Formula	Space group	Case	lab value	Functional	Remark	Result
BaLa2MgS5	I4/mcm, tetragonal	under uniaxial strain of -1% in the [110] direction	-	DFT-r2SCAN	-	calculated smallest direct gap 1.816 eV
C3Si2Sn7	P3m1, trigonal	-	-	MACE-MPA-0 (machine-learned potential)	-	volume 21.8 Å³ per atom
Pb2CuO2ClBr	I4mm	-	-	AM05	-	volume 19.3 Å³ per atom
Cl6GeSr	Fm-3m, cubic	-	-	HSE06+BSE	-	binding energy of the lowest direct exciton 1.721 eV; energy of the lowest bright exciton 2.056 eV
Ru5Si4Zr	P4/mmm, tetragonal	-	-	r²SCAN+SOC	doubtful: it includes the strain energy of another functional's geometry	formation energy -0.63 eV per atom
La4Ni3O8 (La438)	I4/mmm, tetragonal	at 2 GPa	La4Ni3O8 (I4/mmm) at ambient pressure: a = 3.963, c = 26.037 Å (15 K, neutron powder diffraction)	DFT-r2SCAN	-	lattice constant a 3.920 Å; lattice constant c 26.09 Å; density 7.124 g/cm³; mean distance to the nearest neighbour 2.136 Å; shortest distance from Ni to its first shell of neighbours 1.960 Å; longest distance from Ni to its first shell of neighbours 1.960 Å
TaWB	P4/mbm	-	-	MACE-MPA-0 (machine-learned potential)	without LO-TO splitting	highest zone-center phonon 516 cm⁻¹
cubic antiperovskite Ca3GeO	Pm-3m, cubic	-	-	SCAN	-	onset of strong absorption (10 per μm) 1.083 eV; reflectance at 589 nm 35.49 %; refractive index at 589 nm 3.349; extinction coefficient at 589 nm 1.361; refractive index at 193 nm 1.137; extinction coefficient at 193 nm 1.436
MnCo3Al2	P-3m1	-	-	PET-OMat-S (machine-learned potential)	-	formation energy -0.44 eV per atom
Ga2U	P6/mmm, hexagonal	-	volume = 20.52 Å³/atom (diffraction)	DFT-PBEsol	doubtful: the cell's symmetry or starting geometry may have kept it from a lower structure	volume 18.0 Å³ per atom
Ta2CrCo	P4/mmm	-	-	DFT-PBEsol	-	lowest optical phonon at the zone centre (negative if imaginary) 94.44 cm⁻¹
Ta2MoSe4Te2	P3m1	+4.5% biaxial strain in the (0001) plane, other dimensions held	-	HSE12s+SOC	-	density of states within about 0.2 eV of the Fermi level 0.434 states/eV per atom
AlAuSe4Si	I-4, tetragonal	-	-	SevenNet-0 (machine-learned potential)	-	bulk modulus 34 GPa
Ag8In2SnPbSb4	Cmmm	-	-	AM05	doubtful	density of states within about 0.4 eV of the Fermi level 0.355 states/eV per atom
Mn6N2SnZn	P4/mmm, tetragonal	-	-	mTASK	-	density of states within about 0.2 eV of the Fermi level 0.438 states/eV per atom; spin polarisation near the Fermi level -4.54 %; largest spin moment on one atom 4.169 μB
EuPt	P63/mmc	-	-	DFT-PBEsol	-	density 11.72 g/cm³; mean distance to the nearest neighbour 2.844 Å; lattice constant a 4.568 Å; lattice constant c 5.441 Å; mean distance from the Eu site to its 6 nearest neighbours 2.967 Å
CaIn5O8	F-43m	at 5 GPa	-	DFT-HSE06	-	density of states within about 0.4 eV of the Fermi level 0.075 states/eV per atom
SSbSc2	R-3m, rhombohedral	-	-	MACE-MPA-0 (machine-learned potential)	-	lowest optical phonon at the zone centre (negative if imaginary) 138.3 cm⁻¹
C10H11NTe	P-1	at 1 GPa	-	rVV10	-	hole mass (harmonic mean over directions) 2.215 m_e
K2TeBr6	I4/m	-	-	DFT-HSE06	-	density 3.543 g/cm³; mean distance to the nearest neighbour 2.872 Å; lattice constant a 7.588 Å; lattice constant c 11.15 Å; mean distance from the Br site to its first shell of neighbours 2.701 Å
full-Heusler ZrCo2Ga	Fm-3m	+2% biaxial strain in the (001) plane	-	DFT-PBEsol	-	orbital moment of the most magnetic element 0.024 μB; energy relative to the unstrained cell 8.237 meV/atom; mean in-plane stress, positive in tension 4.815 GPa
Sc2Al2B3N7	Imm2	on the lattice of Ga2Al2B3N7	-	vdW-DF-C09	doubtful	hole mass (harmonic mean over directions) 1.812 m_e
Mg2PdPt9	P4/mmm, tetragonal	-	-	DFT-HSE06	-	bulk modulus 222 GPa
ordered Ba0.75Sr0.25PdTe	C2, monoclinic	biaxially strained by +1.5% in the (010) plane, cell otherwise fixed	-	DFT-PBEsol	-	energy relative to the unstrained cell 4.299 meV/atom; mean in-plane stress, positive in tension 1.776 GPa
PdPt2Si4	R-3m, rhombohedral	biaxial ε_∥ = -0.8%, (0001) plane	-	CHGNet 0.3.0 (machine-learned potential)	-	volume 15.8 Å³ per atom
Mn2U	Imma, orthorhombic	-	-	DFT-r2SCAN	-	density of states within about 0.2 eV of the Fermi level 1.481 states/eV per atom
BaPtSn	P2_13, cubic	-	-	PET-OMat-S (machine-learned potential)	-	longitudinal speed of sound in a polycrystal 3.003 km/s; transverse speed of sound in a polycrystal 1.333 km/s; elastic Debye temperature 141.9 K
CrWZr10	P-1, triclinic	-	-	PET-OMat-S (machine-learned potential)	-	shear modulus (Hill average) 23.56 GPa; Young's modulus (Hill average) 64.69 GPa; Poisson's ratio (Hill average) 0.373; longitudinal speed of sound in a polycrystal 3.970 km/s; transverse speed of sound in a polycrystal 1.788 km/s; elastic Debye temperature 215.7 K
gamma-TiAl	P4/mmm	+2.25% uniaxial strain along [110], other dimensions held	-	r²SCAN+rVV10	-	density of states within about 0.2 eV of the Fermi level 0.822 states/eV per atom; mean Fermi velocity 3.989 10⁵ m/s; energy relative to the unstrained cell 4.677 meV/atom; uniaxial stress, positive in tension 4.289 GPa
21R-silicon carbide	-	at 4 GPa	SiC (21R, R3m) at ambient pressure: a = 3.073, c = 52.78 Å (300 K); SiC (α (6H), P63mc) at ambient pressure: density = 3.2 g/cm³	DFT-r2SCAN	-	lattice constant a 3.061 Å; lattice constant c 52.55 Å; density 3.280 g/cm³; mean distance to the nearest neighbour 1.874 Å; shortest distance from C to its first shell of neighbours 1.873 Å; longest distance from C to its first shell of neighbours 1.882 Å
Mn2Se3	P21/m	-	-	DFT-HSE06	-	largest spin moment on one atom 4.286 μB
Au2LaZn2	I4/mmm, tetragonal	-	-	DFT-r2SCAN	-	bulk modulus 93 GPa